Simulation summary

With DFT-PBEsol, we obtain for Pd3Pt2NiGe3 (Pm) a volume of 14 Å³/atom.
With DFT-HSE06, we obtain for HfZnO3 (R32) (ε_[0001] = +0.75%, uniaxial) a computed band gap of 5.2 eV.
Calculations on SiWO5 (Pm) with DFT-PBE yield a computed smallest direct gap of 2.619 eV.
With WC, we obtain for a sheet of Cr3S4 (on the lattice of Cr3Se4) a density of states within about 0.2 eV of the Fermi level of 0.519 states/eV per atom, a spin polarisation near the Fermi level of 91.24 % and a largest spin moment on one atom of 3.277 μB.
Calculations on Zn2SnGeO6 (R3) with PBEsol+D3(BJ) yield a mean electron mass of 0.20 m_e.
With PET-MAD-S 1.6 (machine-learned potential), we obtain for Ta2Nb3N5 (Cm) (biaxially strained by +2% in the (001) plane) an energy relative to the unstrained cell of 16.12 meV/atom and a mean in-plane stress, positive in tension of 11.74 GPa.
With MACE-MPA-0 (machine-learned potential), we obtain for NbTi2MoC4 (Cmm2) an energy of formation of -0.2 eV/atom.
Calculations on Pt2Pd2GeSi3 (Pm) with DFT-PBEsol yield a volume of 15 Å³/atom.
With DFT-PBE, we obtain for CrTiCN (Cm) a volume of 9 Å³/atom.
Calculations on MnGaGe (P4/nmm) with PET-OMat-S (machine-learned potential) yield a volume of 15 Å³/atom.
Calculations on Ga2PAs (P3m1) (+1.6% axial strain along [0001] at fixed cross-section) with DFT (LDA) yield a computed band gap of 0.7 eV. Experimentally, unstrained GaP0.5As0.5 (alloy, F-43m) has a band gap of 2.05 eV.
Calculations on a 2D form of HfSTe (+0.75% equibiaxial in-plane strain) with DFT-PBEsol yield a lowest optical phonon at the zone centre (negative if imaginary) of 71.45 cm⁻¹.
With DFT-PBEsol, we obtain for NiAs2 (C2/c) (remark: doubtful: the k-points may have missed a band edge, or a crossing of bands) a computed smallest direct gap of 0.486 eV. Experimentally, NiAs2 (β, rammelsbergite, marcasite type, Pnnm) has a band gap of 0.05 eV (ceramic, approximate thermal gap from 400-500 K data, sintered sample, resistivity versus temperature).
With PET-MAD-S 1.6 (machine-learned potential), we obtain for CdGa2O4 spinel (ε_[110] = +1%, uniaxial) an energy relative to the unstrained cell of 0.494 meV/atom and a uniaxial stress, positive in tension of 1.454 GPa.
With DFT-PBE, we obtain for MgCd3Zn4O8 (P3m1) (ε_[0001] = +0.5%, uniaxial) a lattice constant a of 3.391 Å, a lattice constant c of 22.55 Å, a density of 5.554 g/cm³, a mean distance to the nearest neighbour of 2.031 Å, a shortest distance from Cd to its first shell of neighbours of 2.182 Å and a longest distance from Cd to its first shell of neighbours of 2.242 Å.
With PBE+U, we obtain for BaSrMnO4 (Pna21) a lattice constant a of 7.388 Å, a lattice constant b of 10.77 Å and a lattice constant c of 5.954 Å.
Calculations on Li8ZrO6 (R-3) with rigid-ion Morse (force field) yield a volume of 9 Å³/atom.
Calculations on InOF (Fddd) with HSE06@PBE yield a computed band gap of 2.9 eV.
Calculations on Zn5Se4Te (I-4m2) (shear strain of +3% between the [110] and [001] directions) with DFT-r2SCAN yield a mean distance to the nearest neighbour of 2.472 Å, a shortest distance from Zn to its first shell of neighbours of 2.456 Å and a longest distance from Zn to its first shell of neighbours of 2.611 Å.
Calculations on ZrTa2Si6 (C222) (biaxially strained by -2.4% in the (010) plane) with DFT-PBEsol yield a density of states within about 0.2 eV of the Fermi level of 0.209 states/eV per atom.
Calculations on SnGeTe2 (C2) with DFT (LDA) (remark: doubtful: it includes the strain energy of another functional's geometry) yield an energy of formation of -0.2 eV/atom.
With DFT-PBEsol, we obtain for RuNbO4 (Cmmm) (+1% biaxial strain in the (001) plane) a density of states within about 0.2 eV of the Fermi level of 0.686 states/eV per atom, a spin polarisation near the Fermi level of -40.28 %, a largest spin moment on one atom of 0.433 μB, an energy relative to the unstrained cell of 1.317 meV/atom and a mean in-plane stress, positive in tension of 0.429 GPa.
Calculations on In4O4SeTe (C2/m) with MACE-MPA-0 (machine-learned potential) yield a lowest optical phonon at the zone centre (negative if imaginary) of -46.27 cm⁻¹.
Calculations on La3Au (P63/mmc) with DFT-PBE yield a density of states within about 0.2 eV of the Fermi level of 1.222 states/eV per atom.
With TPSS, we obtain for ZrNF (P4/nmm) (remark: doubtful: it includes the strain energy of another functional's geometry) an energy relative to the F-43m order of -126.8 meV/atom.
With DFT-PBE, we obtain for cubic perovskite PbHfO3 (pressure: 6 GPa) a volume of 14 Å³/atom. In the lab, PbHfO3 (Pbam) at ambient pressure shows a volume of 14.12 Å³/atom (diffraction).
Calculations on KScNb2O6 (P4/mmm) with SCAN (remark: doubtful: it includes the strain energy of another functional's geometry) yield an energy of formation of -2.6 eV/atom.
Calculations on InGa3Al2As6 (Cm) with DFT-r2SCAN yield a volume of 24 Å³/atom.
With DFT-PBEsol, we obtain for Sr3TiRuO7 (I4mm) (-3% biaxial strain in the (110) plane) a strain normal to the (110) plane of 2.382 %.
With DFT-PBEsol, we obtain for LaNiPS (P4/nmm) a density of 5.976 g/cm³, a mean distance to the nearest neighbour of 2.564 Å, a lattice constant a of 3.969 Å, a lattice constant c of 9.195 Å and a mean distance from the Ni site to its 4 nearest neighbours of 2.272 Å.
Calculations on Ba2SnTiO6 (P4/mmm) (at 16 GPa) with LDA (VWN) yield a computed smallest direct gap of 2.091 eV.
With DFT (LDA), we obtain for Pb2ZrTiO6 (Pmm2) (remark: doubtful) a mean electron mass of 0.99 m_e.